Measurements on SrLiBS3 (Pnma) find a volume of 20.16 Å³/atom (diffraction). With r2SCAN, we obtain for orthorhombic SrLiBS<sub>3</sub> (Pnma, #62) an average volume per atom of 20 Å^3/atom. Calculations on Tb2MgNi2 (P4/mbm) with r²SCAN+rVV10 yield an average volume per atom of 20 Å^3/atom.